At the r2SCAN level, TlBa2TaO6 (Fm-3m, cubic) shows a cell volume per atom of 15.0 A^3/atom.

Measurements on Mg2Ge (Fm-3m) find a thermal conductivity of 9.3 W/(m K) (300 K). At the Boltzmann equation in r2SCAN level, antifluorite magnesium germanide (Fm-3m, cubic) shows an off-diagonal fraction κOD/κL at 300 K (BTE, r2SCAN) of 2.10 %, a max-to-min anisotropy ratio of the phonon thermal conductivity at 300 K from r²SCAN BTE calculations of 1.00, a minimum principal component of κph(300 K) from the BTE at the r²SCAN level of 10.14 W/(m K), a mean relative phonon linewidth at 300 K (r2SCAN) of 1.1 % and an orientationally averaged κ_lat at 300 K from r2SCAN of 10.14 W/(m K).

According to r2SCAN+rVV10, a (11-20)-oriented surface of GaSn2Bi (R3m, rhombohedral) has a γ_surf of 0.67 J m⁻².

At the r2SCAN level, Sm6MgGe2S14 (P3, trigonal) shows a high-frequency relative permittivity of 6.65, a lowest optical phonon frequency at Γ of 52 cm^-1, an ω_max(Γ) with LO–TO splitting of 447 cm^-1 and a largest eigenvalue of the static dielectric tensor of 19.4.

Experiment gives Ag2SO3 (P21/c) an optical gap of 3.31 eV (powder, UV-vis diffuse reflectance). At the DD-r2SCANH with spin-orbit coupling level, silver sulfite (P21/c, monoclinic) shows a computed Eg of 4.35 eV.

At the r2SCAN level, Pt3In7 (Im-3m, cubic) shows a λep⟨(ħω)²⟩ of 36.5 meV² and a logarithmic average phonon frequency ω_log in r2SCAN of 10.2 meV.

At the r2SCAN level, LaY3Sc4O12 (Pm, monoclinic) shows a BTE-calculated LTC along the a axis at 300 K using r2SCAN of 3.05 W/(m K), a r2SCAN lattice thermal conductivity κL in the b direction at 300 K from the phonon Boltzmann equation of 2.71 W/(m K), a lattice thermal conductivity along [001] at 300 K obtained by solving the BTE with r2SCAN force constants of 3.17 W/(m K), a κ-weighted median phonon MFP (r2SCAN, BTE, 300 K) of 32.2 nm, an isotropic average of the lattice thermal conductivity tensor at 300 K without isotopic disorder (phonon Boltzmann equation, r2SCAN meta-GGA) of 2.98 W/(m K) and a four-phonon (4ph) share of scattering among the phonons responsible for heat transport at 300 K from the Peierls–Boltzmann equation in r2SCAN of 13.3 %.

According to HSE06, delafossite YCuO2 (R-3m, rhombohedral) has a phonon mean free path at 50% cumulative lattice thermal conductivity at 300 K (BTE, HSE06) of 188.6 nm, a four-phonon scattering rate normalized to the total rate for heat-carrying phonons at 300 K (BTE at the HSE06 level) of 9.0 % and a maximum directional lattice thermal conductivity κ_lat at T = 300 K (BTE with HSE06 force constants) of 36.74 W/(m K).

According to HSE06, Cs3Sn2I7 (I4/mmm, tetragonal) has a computed min. direct gap of 1.09 eV.

According to r2SCAN+rVV10, Heusler ScCu2In (Fm-3m, cubic) has a bulk modulus of 113 GPa.

According to G0W0 from r2SCAN, Mn3Nb6O11 (P-3m1) (start: r²SCAN) has a G₀W₀(r²SCAN) bandgap of 1.15 eV, a smallest same-spin direct gap from G0W0 on top of r²SCAN of 1.52 eV, an exchange splitting of the conduction band minimum from G0W0 on top of r2SCAN of 0.00 eV and a VBM spin splitting from G0W0 with an r2SCAN starting point of 0.00 eV.

At the Boltzmann equation in the hybrid HSE06 level, Ruddlesden–Popper Sr3Ti2O7 (I4/mmm, tetragonal) shows a coherence fraction κC/κL at 300 K (HSE06, BTE) of 18.84 %, a ratio of maximum to minimum directional lattice thermal conductivity at 300 K from the Boltzmann transport equation with HSE06 of 2.04, a smallest principal value of the lattice thermal conductivity tensor at 300 K (HSE06) of 2.62 W/(m K), an average phonon linewidth-to-frequency ratio at 300 K from the Boltzmann transport equation with HSE06 of 4.51 % and an average κL at 300 K (HSE06, BTE) of 4.43 W/(m K).